Simulation summary

Ga3P2As (I-4m2) by PET-OMAD-S (machine-learned potential) -> cell volume per atom 20.9 Å³/atom
shandite-type Ni3Sn2S2 (R-3m) by GGA-PBEsol -> cell volume per atom 15.8 Å³/atom; vs lab value: volume 16.19 Å³/atom (diffraction)
alpha-Zr (P63/mmc) by GGA-PBE -> mean density of states in a window of roughly ±0.2 eV centred on E_F 1.045 states/eV per atom, average electron speed at the Fermi level 3.287 10⁵ m/s
body-centered cubic elemental barium by PBE+D3 -> theoretical energy gap 0.00 eV; vs lab value: band gap 0 eV (bcc, a metal, no gap)
2H-stannic sulfide (P-3m1, trigonal), (0001)-plane biaxial strain: -1.5% by PBE+D3 -> cell volume per atom 22.9 Å³/atom
KCuTe (P4/nmm) by GGA-PBEsol -> cell volume per atom 26.1 Å³/atom; vs lab value: KCuTe (P63/mmc): volume 28.57 Å³/atom (diffraction)
CaPd2P2 (I4/mmm, tetragonal) by GGA-PBE -> cell volume per atom 16.9 Å³/atom
AlSb (aluminium antimonide), at 0.5 GPa by GGA-PBEsol -> isotropic Poisson ratio (VRH) 0.278, polycrystalline longitudinal sound velocity 4.719 km/s, polycrystalline shear wave velocity 2.616 km/s, Debye temperature derived from elastic moduli 282.7 K; vs lab value: AlSb (F-43m) at ambient pressure: longitudinal speed of sound 4.85 km/s (298 K), transverse speed of sound 2.84 km/s; AlSb (zincblende, F-43m) at ambient pressure: Poisson's ratio 0.33, Debye temperature 292 K (300 K)